Calculated properties

HSE06 gives silicon disulfide [C2/c] a theoretical band gap of 2.97 eV.

r²SCAN+rVV10 gives Rb3AuIn8 [I-4m2] a bulk modulus B$_0$ of 33 GPa.

G0W0 from r²SCAN predicts that SiSe [P21/c] (start: r²SCAN) has a lowest direct E$_g$^QP (G0W0 from r2SCAN) of 1.48 eV and an E$_g$,dir − E$_g$ (G0W0 on r2SCAN) of 0.00 eV.

HSE06 predicts that Cs$_5$As$_3$O$_{10}$ [P4$_1$2$_1$2] has a theoretical E$_g$^dir of 5.38 eV.

r2SCAN gives the (116) surface of Ca2Pd7ZnP3 [I-4m2] a vacuum work function of 4.27 eV.

In the lab, Sr11InSb9 (Iba2) shows a volume of 33.80 Å³/atom (120 K, diffraction). r²SCAN+rVV10 predicts that Sr11InSb9 [Iba2] has a volume of 34.1 A^3/atom.

r²SCAN+rVV10 gives Bi$_7$MoO$_8$(NO$_3$)$_8$ [Cm] a volume of 12.8 A^3/atom.

r2SCAN predicts that a (10$\bar{2}$) slab of nickel palladium silicide (NiPd$_3$Si$_4$) [P2$_1$/m] (no spin) has a vacuum work function of 4.75 eV.

r2SCAN gives AuNZr$_{2}$ (20-21) [P6$_{3}$/mmc] a surface energy per unit area of 1.59 J m⁻².

r2SCAN gives LiSr$_2$TeF$_3$ [P4/nmm] an E$_f$ of -3.27 eV/atom.

r2SCAN predicts that thallium rhodium oxide (TlRh$_2$O$_4$) [Fd$\bar{3}$m] has a net magnetic moment μ of 0.00 μB per atom.

r2SCAN gives LiMn$_2$Si$_2$Te$_6$ [R$\bar{3}$] a shear modulus of 14 GPa and a modulus of elasticity of 35 GPa.

r²SCAN+U, at the ground state's structure predicts that Rb$_4$SrGd$_2$ThO$_8$ [C2/m] has a Ce(III) 5d level depth below E$_C$ (est.) of 0.25 eV.

In the lab, YS (Fm-3m) shows a density of 4.83 g/cm³. r²SCAN+rVV10 predicts that rock-salt yttrium monosulfide has a density ρ of 4.81 g/cm^3, an E$_{coh}$ per atom of 6.02 eV/atom and a DOS at the Fermi level of 0.442 per eV per atom.

r2SCAN predicts that LaPd2Ga3 [P6/mmm] has a theoretical band gap of 0.00 eV.

r²SCAN+rVV10 predicts that a (010) slab of cesium cadmium telluride (Cs$_2$CdTe$_2$) [Ibam] has a surface energy per unit area of 0.17 J m⁻².